First-principles data

crystal & space group & system & functional & remark & calculated band gap [eV] & lab value \\
\hline
Ga2O3 & Pbcn & +2.4% biaxial strain in the (001) plane, other dimensions held & HSE06@PBE & - & 3.48 & unstrained Ga2O3 (C2/m): band gap 4.9 eV (bulk) \\
intermetallic Au$_{2}$PdSn & Fm$\bar{3}$m & - & r²SCAN & - & 0.00 & - \\
β-Si$_{3}$N$_{4}$ & - & +1.6% biaxial strain in the (0001) plane & PBE & - & 4.35 & unstrained Si3N4 (amorphous): band gap 5.0 eV (stoichiometric) \\
scandium gallium nitride Sc$_{2}$GaN$_{3}$ & C2/m & - & r²SCAN & - & 1.26 & - \\
AlB3N4 & Pmm2 & - & PBE+D3(BJ) & - & 2.29 & - \\
8H-SiC & P63mc & -1.5% uniaxial strain along [11-20] & HSE06 & - & 2.53 & unstrained SiC (8H, P63mc): band gap 2.86 eV (indirect, exciton gap) \\
BiSbTe$_{3}$ & R3m & - & LDA & doubtful: the gap is so narrow that the bands may be crossed or inverted & 0.03 & - \\
ruthenium cobalt titanium silicide RuCo$_{2}$TiSi$_{4}$ & R$\bar{3}$m & on the lattice of RuCo2NiSi4 & PBEsol & - & 0.00 & - \\
epsilon-FeSi-type NiSi & - & +1.5% uniaxial strain along [110] & AM05 & - & 0.00 & unstrained NiSi (Pnma): band gap 0 eV (a metal, no gap) \\
GeBi$_{3}$SbTe$_{7}$ & P3m1 & -2.25% biaxial strain in the (0001) plane & HSE06@PBE & - & 0.72 & - \\
indium scandium sulfide InScS$_{3}$ & P6$_{3}$/mmc & - & r2SCAN+rVV10 & - & 1.23 & - \\
barium titanium manganese antimonide Ba$_{2}$TiMnSb$_{4}$ & I$\bar{4}$m2 & - & r²SCAN & doubtful & 0.00 & - \\
intermetallic IrCu & C2/m & - & PW91 & - & 0.00 & - \\
indium aluminum phosphide In$_{4}$AlP$_{5}$ & I$\bar{4}$ & - & r²SCAN & - & 1.37 & Al0.2In0.8P (P63mc): band gap 1.8 eV (nanostructure, 300 K, broad cathodoluminescence peak assigned to the shell) \\
Zr$_{3}$CN$_{2}$ & C2/m & C2/m order with 50% unlike pairs & optB88-vdW & - & 0.00 & - \\
iridium silicide IrSi & Pm$\bar{3}$m & at 1.5 GPa & PBE & - & 0.00 & - \\
GaAlNAs & P3m1 & +2% biaxial strain in the (0001) plane & revPBE & - & 0.00 & - \\
indium lithium oxide InLiO & P4/mmm & - & LDA+SOC & - & 0.00 & - \\
magnesium hafnium oxide MgHfO$_{3}$ & R32 & - & PBE0@PBE & - & 7.34 & - \\
SnSi$_{4}$C$_{5}$ & P3m1 & - & PBEsol & - & 0.55 & - \\
yttrium gallium oxide Y$_{3}$GaO$_{6}$ & Cmc2$_{1}$ & +0.5% uniaxial strain along [001] & PBE0@PBE & - & 6.28 & unstrained Y3GaO6 (Cmc21): band gap 5.49 eV (powder, UV-visible absorption) \\
FeCoPtNi & Pmmm & +0.8% biaxial strain in the (010) plane & LDA & - & 0.00 & - \\
LiAg3 & I4/mmm & - & PW91 & - & 0.00 & - \\
Pb$_{2}$SbNbO$_{6}$ & Amm2 & -1% biaxial strain in the (010) plane & LAK & - & 1.68 & - \\
In3P2Sb & P3m1 & - & PBE+D2 & - & 0.00 & - \\
ScSi$_{2}$TaO$_{8}$ & I$\bar{4}$m2 & +1% uniaxial strain along [001] & HSE06 & - & 5.16 & - \\
tin zinc selenide SnZn$_{3}$Se$_{4}$ & P4/mmm & - & PBE & - & 0.00 & - \\
sodium lanthanum zirconium oxide NaLaZr$_{2}$O$_{6}$ & P4/mmm & at 4 GPa & HSE06@PBE & - & 5.03 & - \\
aluminum zirconium oxide Al$_{2}$Zr$_{2}$O$_{7}$ & C2/m & at 8 GPa & LDA & - & 3.32 & - \\
YTaO4 & P-4m2 & - & LDA & - & 2.33 & YTaO4 (phase not stated): optical gap 5.1 eV (undoped, absorption and luminescence spectra) \\
intermetallic Co$_{2}$Pd & P$\bar{3}$m1 & -0.75% biaxial strain in the (0001) plane & PBE & - & 0.00 & - \\
Mo2SeTe3 & P3m1 & +1.5% uniaxial strain along [11-20] & GW (G0W0 from LDA) & doubtful & 0.83 & - \\